[HLE17] LiNi2As2 (I4/mmm): DOS near EF (about ±0.2 eV) = 0.558 states/eV per atom
[r2SCAN] 9R perovskite barium metasilicate, (0001) biaxial strain, ε = +0.75%: calculated band gap = 4.08 eV
[HSE06] W2Ru7Ni (P3m1): heat of formation = 0.12 eV per atom
[r2SCAN] B2NSb, two-dimensional crystal, biaxial strain ε∥ = +0.75%: VBM depth below vacuum = 4.72 eV
[PET-OMAD-S+D3(BJ) (machine-learned potential)] C12H24P2Te2 (P-1) (remark: without LO-TO splitting): ω_max(Γ) = 3052 cm^-1
[SCAN+rVV10] NbOI2 (niobium oxide diiodide) (C2/m, #12) (remark: doubtful): harmonic mean of the directional hole effective masses = 1.678 m0
[HSE06] Rb2GeSe2O8 (R-3m): calculated smallest direct gap = 4.993 eV, Hill-averaged shear modulus GH = 20.06 GPa, Hill-averaged Young's modulus = 51.85 GPa, C11 = 72.79 GPa, C12 = 30.08 GPa, C13 = 23.50 GPa
[r²SCAN+D3(BJ)] C12H14Ru (P212121, #19), at 4.5 GPa (remark: without LO-TO splitting): ω_max(Γ) = 3250 cm^-1
[r2SCAN] α-B (R-3m), +1.6% biaxial strain in the (11-20) plane: electron effective mass m* = 0.58 m0; vs experimental value: unstrained B (β-rhombohedral, R-3m): electron mass = 4.5 m_e
[HSE06] Mg4HgS5 (R-3m): calculated band gap = 1.77 eV
[rVV10] C10H24P2O4 (C2/m): crystal density = 1.208 g/cm^3, ⟨dNN⟩ = 1.213 Å, length of lattice vector a = 12.27 Å, b = 8.614 Å, unit-cell parameter c = 8.015 Å, β (conventional cell) = 118.8 deg
[r2SCAN] Ta7Co (I4/mmm, #139): DOS near EF (about ±0.2 eV) = 0.752 states/eV per atom, spin polarisation in the vicinity of the Fermi level = -4.19 %, max. atomic spin moment ms = 1.410 Bohr magnetons
[LDA] SrTaBr7 (P21/m, #11) (remark: doubtful: the cells may differ in a second way, such as a distortion that only some of them made, so their differences needn't come from the stated change): calculated smallest direct gap = 1.155 eV
[r²SCAN+D3(BJ)] PdO2F5 (P1), at 1.5 GPa (remark: doubtful): refractive index at a wavelength of 589 nm = 1.714, imaginary part of the refractive index at 589 nm = 0.742
[SOGGA] SmBi2O4Cl (P4/mmm, #123): volume = 16.5 Å³/atom; vs experimental value: volume = 16.90 Å³/atom (diffraction)
[RPA@r²SCAN] Zr3Fe2Cu (P4/mmm): heat of formation = -0.16 eV per atom